Computed values

RbKSiO3 (C2/m), (010) surface
functional: r²SCAN
ionization energy: 5.07 eV

zinc-blende MnTe (110) surface
functional: r2SCAN+rVV10
ionization energy: 5.82 eV
expt.: MnTe (P63mc): ionisation energy = 5 eV (film, UPS work function plus XPS valence-band maximum)

bismuth cobalt iron oxide Bi2CoFeO6 (Cm, No. 8), (010) surface
functional: r²SCAN
ionization energy: 6.02 eV

realgar (As4S4) (P21/c), (11-1) surface
functional: r2SCAN+rVV10
ionization energy: 5.67 eV